Simulation summary

CoIrRu (No. 156)
functional: PBE
remark: doubtful: it includes the strain energy of another functional's geometry
formation energy: 0.10 eV per atom

R8 germanium, ε_biax = +2.4% in the (0001) plane
functional: PBE
volume: 22.3 Å³ per atom
lab value: unstrained Ge (Fd-3m): volume 22.63 Å³/atom (298 K, diffraction)

TaNb3N4 (Pmm2), +3% uniaxial strain along [010]
functional: SCAN
remark: doubtful
mean electron effective mass: 0.28 electron masses

GeSSe, free-standing 2D crystal, uniaxial strain of +2.4% in the sheet plane, transverse to the shortest primitive vector, no Poisson relaxation
functional: PW91
remark: doubtful: the gap is so narrow that the bands may be crossed or inverted
calculated band gap: 0.07 eV

GaIn3Cu4O8 (No. 12)
functional: PBEsol
remark: doubtful
hole mass (harmonic mean over directions): 3.226 m_e

Cr3Ge (No. 221)
functional: PBEsol
volume: 11.9 Å³ per atom

Mo2WGeSi5 (No. 8), -3.6% uniaxial deformation along [010]
functional: MACE-MPA-0 (machine-learned potential)
energy relative to the unstrained cell: 29.77 meV/atom
uniaxial stress, positive in tension: -19.42 GPa

Ge2HfSnO6 (No. 123)
functional: PBEsol
density: 6.796 g/cm³
mean distance to the nearest neighbour: 2.173 Å
lattice constant a: 4.049 Å
lattice constant c: 8.023 Å
mean distance from the Ge site to its 12 nearest neighbours: 2.855 Å

Ga2InYO6 (No. 146)
functional: MACE-MPA-0 (machine-learned potential)
shear modulus (Hill average): 60.77 GPa
Young's modulus (Hill average): 161.9 GPa
elastic constant C11: 270.4 GPa
elastic constant C12: 139.1 GPa
elastic constant C13: 98.87 GPa
elastic constant C33: 242.2 GPa

Pb2HfSnO6 (Pmm2), +1% biaxial strain in the (010) plane
functional: PBE
volume: 14.6 Å³ per atom

InB3N3As (Pmm2)
functional: PBE+D3(BJ)
remark: without LO-TO splitting
highest zone-center phonon frequency: 1403 cm⁻¹

AlSc2InN4 (No. 115)
functional: PBEsol
bulk modulus: 154 GPa

In2Ca (No. 227)
functional: SCAN
calculated band gap: 0.00 eV

Al2GaIn4P7 (No. 160), -3% uniaxial deformation along [0001]
functional: PBE
hole mass (harmonic mean over directions): 0.265 m_e

AgNi (No. 166), ε_biax = +2% in the (11-20) plane
functional: PBE
lattice constant a: 2.772 Å
lattice constant c: 13.48 Å
density: 9.417 g/cm³
mean distance to the nearest neighbour: 2.700 Å
shortest distance from Ag to its first shell of neighbours: 2.700 Å
longest distance from Ag to its first shell of neighbours: 2.772 Å

Pt6GeSi2 (No. 189), ε_biax = +1% in the (0001) plane
functional: PET-OMat-S (machine-learned potential)
energy relative to the unstrained cell: 0.861 meV/atom
mean in-plane stress, positive in tension: 0.876 GPa

CdCaCl4, sheet
functional: rSCAN
calculated band gap: 4.63 eV

Ga3Pt2 (No. 164)
functional: MACE-MPA-0 (machine-learned potential)
volume: 16.7 Å³ per atom
lab value: volume 15.95 Å³/atom (diffraction)

Sn2SeTe3 (P3m1)
functional: rev-vdW-DF2
volume: 30.6 Å³ per atom

GeSb2S4 (R3m)
functional: GW (G0W0@PBEsol)
remark: doubtful: the step to a band edge, which was taken from another method's bands, may not hold here
calculated band gap: 0.27 eV

Ti2Ru4RhAl3 (P4mm), -1.5% biaxial strain in the (110) plane
functional: PET-OMAD-S (machine-learned potential)
volume: 13.3 Å³ per atom

In4P3Sb (No. 156)
functional: HSE06+D3(BJ)-ATM
calculated band gap: 0.00 eV

ZnCdSe2 (No. 160)
functional: optB88-vdW
calculated band gap: 0.59 eV
lab value: ZnCdSe2 (alloy, F-43m): band gap 2.1 eV (experimental value quoted from Adachi's 2009 compilation)

AgCo (No. 187)
functional: LDA (VWN)
net magnetic moment: 0.84 μB per atom